Calculated properties

Within r2SCAN+D3(BJ), PI3 (R-3) is found to have a volume of 39.6 Å3/atom.

Within GGA-PBE, Ta₂AgLiO₆ (R32, rhombohedral) (+3% biaxial strain in the (0001) plane) is found to have a volume of 12.2 Å3/atom.

Within GGA-PBE, WTaC₂ (P4/mmm, tetragonal) is found to have a volume of 10.9 Å3/atom.

Within rigid-ion Morse (force field), Mg2ZnO3 (P-6m2) (-0.5% biaxial strain in the (0001) plane) is found to have a volume of 11.0 Å3/atom.

Within LDA, L12 PtNi3 (Pm-3m) is found to have a volume of 11.3 Å3/atom.

Within PET-OMat-S (machine-learned potential), TiNbSi₄ (C2/m, monoclinic) is found to have a volume of 14.8 Å3/atom.

As measured, unstrained PtIn2 (Fm-3m) has a volume of 21.37 Å³/atom (diffraction). PtIn2 (Fm-3m) (+1% biaxial strain in the (001) plane) was studied in r²SCAN, where its volume equals 22.1 Å3/atom.

GeSiO₄ (Imm2, orthorhombic) (at 5 GPa) was studied in rigid-ion Morse (force field), where its volume equals 17.5 Å3/atom.

Within rSCAN, MoNaS₃ (Pm3̄m, cubic) (at 3 GPa) is found to have a volume of 20.4 Å3/atom.

Al₂InSc₃N₆ (C2, monoclinic) (-3% uniaxial strain along [001]) was studied in r²SCAN, where its volume equals 10.4 Å3/atom.

Within GGA-PBE, Fe₂PBi (P6̄m2, hexagonal) (remark: doubtful) is found to have a volume of 15.8 Å3/atom.

Within PET-OMAD-S (machine-learned potential), Ge₂ScSb₃Te₄Se₄ (Cm, monoclinic) is found to have a volume of 27.9 Å3/atom.